Simulation summary

MnFeGe [Pmmn]; HSE06; average DOS within approximately ±0.2 eV of the Fermi level: 0.387 states/eV per atom; spin polarization ratio near the Fermi energy: -12.28 %; maximum local spin moment: 3.812 μ_B
ilmenite-type zinc metatitanate [R-3], Rh_Ti, 1 in 8; BEEF-vdW; calculated widest DOS gap near the Fermi level EF: 1.786 eV; calculated HOMO-LUMO energy gap ΔEHL: 0.031 eV [experimental value: undoped ZnTiO3 (R-3): band gap = 3.1 eV]
Zr3Ti2Pt3 [P6_3/mcm], neutral Zr_Pt, 32-atom cell; HSE06; average DOS within approximately ±0.4 eV of the Fermi level: 0.634 states/eV per atom
Lu3Sc3Ru4Al2 [I4/mmm]; PBEsol; average DOS within approximately ±0.4 eV of the Fermi level: 0.519 states/eV per atom; formation energy referenced to the P4/mmm phases of Sc3Ru2Al and Lu3Ru2Al: 12.34 meV atom⁻¹
Ti2MoNi [P4/mmm]; PBEsol+DMFT; largest screened d-shell local moment in the paramagnetic phase: 0.113 μ_B; largest unscreened (instantaneous) d-shell local moment: 1.738 μ_B; quasiparticle mass renormalisation: 1.179
SiSe2 (silicon diselenide) [P-4m2], two-dimensional (2D) nanosheet, 2 layers; SCAN+rVV10; CBM depth below vacuum: 3.70 eV
cubic zirconium trialuminide; PET-OMat-S (machine-learned potential); mean atomic volume: 17.3 Å³/atom [experimental value: ZrAl3 (I4/mmm): volume = 17.28 Å³/atom (diffraction)]
ZrV2B2 [I4/mmm], Mo substituting for V, 1 in 10; PBEsol; energy of substitution: 0.15 eV
Sr2Au3Ag [Cm], neutral V_Sr (site 2 of 2), 24-atom cell, from the pure elements; optPBE-vdW (remark: doubtful: it includes the strain energy of another functional's geometry); formation energy E_f: 2.83 eV
V2MoMn [F-43m]; PBEsol; lowest zone-center optical phonon frequency (negative if imaginary): 256.5 1/cm
Cd2HgZn3S6 [P3m1], neutral Li_i, 36-atom cell, from the pure elements; HSE06 (remark: doubtful: it includes the strain energy of another functional's geometry); formation energy E_f: 0.50 eV
Pt2Pd5Al [Pbam], neutral V_Al, 32-atom cell, from the pure elements; HSE06 (remark: doubtful: it includes the strain energy of another functional's geometry); formation energy E_f: 4.43 eV